| Compound | Space group | System | experiment | Theory | Remark | Result |
|---|---|---|---|---|---|---|
| BrCaS2Sb | C2/m | - | - | diffusion Monte Carlo on cohesion (with LDA's fixed nodes, against r²SCAN+rVV10) | - | ΔE_coh (DMC − DFT) -0.17 eV per atom |
| HfN2Ti2 | Immm | - | - | r²SCAN | - | calculated density 8.16 g/cm^3; formation energy with respect to competing phases -17 meV atom⁻¹; cohesive energy per atom 6.74 eV per atom; electronic density of states at the Fermi level N(E_F) 0.40 per eV per atom |
| HfNZr3 | Pmn21 | - | - | r²SCAN | - | heat of formation -0.82 eV per atom |
| F3MgTl fluoroperovskite | - | - | - | HSE06 | - | calculated minimum direct band gap 5.37 eV |
| GeIn2MgN4 | Pc | - | - | HSE06 | - | calculated E_g 2.12 eV |
| Ga2Gd3Ni6 | Im-3m | - | - | r²SCAN | - | calculated density 9.13 g/cm^3; formation energy with respect to competing phases -11 meV atom⁻¹; cohesive energy per atom 4.63 eV per atom; electronic density of states at the Fermi level N(E_F) 0.37 per eV per atom |
| KMgPO4·H2O(0 1 1) surface | Pmn21 | - | - | r²SCAN+rVV10 | may be polar | surface energy σ 0.73 J/m^2 |
| FeO4U | Pbcn | - | - | r²SCAN | - | maximum atomic magnetic moment μ_max 3.89 μB; saturation magnetization 0.00 T; FM stabilisation energy against the most favourable competing order -3 meV per magnetic atom |
| CoGeMg | P4/nmm | - | - | PBEsol | - | calculated E_g 0.00 eV |
| Y2Si3O9 | P63/mcm | - | - | r²SCAN+rVV10 | - | calculated density 3.64 g/cm^3; formation energy with respect to competing phases 51 meV atom⁻¹; cohesive energy per atom 6.86 eV per atom |
| BKMgO3 | P213 | - | volume = 13.30 Å³/atom (295 K, diffraction) | r²SCAN | - | average volume per atom 13.2 A^3/atom |
| Sr3Fe2O5 | Immm | - | - | r²SCAN | - | compression modulus 110 GPa |
| HfK2O9Si3 | P63/m | - | - | r²SCAN | - | average volume per atom 14.1 A^3/atom |
| ScMn2BC | Cmcm | (111) surface | - | r²SCAN | - | surface energy σ 2.37 J/m^2 |
| F3Ti | C2/c | - | - | r²SCAN+U+rVV10 | - | shear modulus G 28 GPa; Young's modulus 63 GPa |
| Rb2S4Te | C2/m | - | - | HSE06 | - | calculated minimum direct band gap 2.46 eV |
| Y5Al3C4 | C2/m | - | - | r²SCAN | - | heat of formation -0.39 eV per atom |
| half-Heusler BiNiZr | - | - | - | r²SCAN | - | average volume per atom 20.2 A^3/atom |
| N4O2Ti9(01-13) surface | P-3c1 | - | - | r²SCAN | - | surface energy σ 2.31 J/m^2 |
| O2RbSc | P63/mmc | - | - | HSE06 | - | calculated E_g 5.09 eV |
| Ag2GeMgO4 | Pc | - | - | r²SCAN | - | average volume per atom 13.8 A^3/atom |
| Al17Co7Ti6 | Fm-3m | - | - | r²SCAN | - | calculated density 4.72 g/cm^3; formation energy with respect to competing phases -17 meV atom⁻¹; cohesive energy per atom 4.60 eV per atom; electronic density of states at the Fermi level N(E_F) 0.53 per eV per atom |
| Zr2Mn12GaSn11 | P-6m2 | (10-12) surface | - | r²SCAN | - | surface energy σ 1.00 J/m^2 |
| Hg5Sr | P6/mmm | - | - | r²SCAN | - | magnetic moment 0.00 μB per atom |